- tetragonal NbTiN2(001) surface (I41/amd), 4.3-Å-thick slab: DFT-PBEsol density of states within about 0.2 eV of the Fermi energy 0.780 states/eV per atom
- hexagonal Mo5W3N8 (P-6m2): DFT-r2SCAN lattice parameter along the a axis 2.848 Å, cell parameter along the c axis 22.98 Å
- 1T-nickel ditelluride, Mn_Ni, 1 out of 9: DFT-PBEsol (remark: doubtful) substitution energy 0.45 eV
- B2 AlIr, Ga_Al, 1 out of 16: DFT (LDA) (remark: doubtful: it includes the strain energy of another functional's geometry) substitution energy 1.12 eV
- lonsdaleite germanium: SevenNet-l3i5 (machine-learned potential) V/N 23.9 A^3/atom [experiment: Ge (Fd-3m): volume = 22.64 Å³/atom (298 K, diffraction)]
- monoclinic CdZnTe2 (Pm): vdW-DF-cx (remark: doubtful: it includes the strain energy of another functional's geometry) E_mix (ref. ZnTe and CdTe, both R3m) 11.05 meV atom⁻¹
- ScInN2 (Pmn21): BLYP computed widest band gap in the vicinity of the Fermi level 1.651 eV, computed highest occupied to lowest unoccupied eigenvalue gap 1.651 eV
- GaAl4P5 (Imm2), neutral Ga-on-P antisite (next to 4 Al), 30-atom cell, from the pure elements: DFT-PBEsol E_f 3.69 eV
- trigonal PtHfSe3Te (P3m1), Zr_Hf, 1 out of 4: DFT-PBE density of states within about 0.4 eV of the Fermi energy 0.223 states/eV per atom
- rhombohedral Zr3Rb2OF12 (R-3m), Cs_Rb (site 3 of 3), 1 out of 4: DFT-PBEsol lattice parameter along the a axis 7.721 Å, cell parameter along the c axis 30.25 Å, mean dopant–neighbour distance over the 6 closest atoms 2.939 Å, atomic volume change ΔΩ/Ω_0 1.751 %
- trigonal W4S5Se3 (P3m1), neutral W_i, 36-atom supercell: DFT-HSE06 (remark: doubtful: the step to a band edge, which was taken from another method's bands, may not hold here) computed widest band gap in the vicinity of the Fermi level 0.324 eV, computed highest occupied to lowest unoccupied eigenvalue gap 0.024 eV
- MgCu2ZrC2 (P4/mmm), neutral C vacancy, 24-atom cell, from the pure elements: DFT-PBE E_f -0.36 eV